Calculated properties

- rock-salt CaSe (space group Fm-3m), (001) surface, 5.9 Å film: r²SCAN electron affinity χ 2.25 eV; vs observed: CaSe (Fm-3m): electron affinity 2.32 eV (temperature dependence of conductivity and thermionic emission)
- ZrPtSi (space group Pnma), neutral Si vacancy, 24-atom cell: B3LYP calculated widest band gap in the vicinity of the Fermi level 0.581 eV, calculated HOMO-LUMO gap 0.581 eV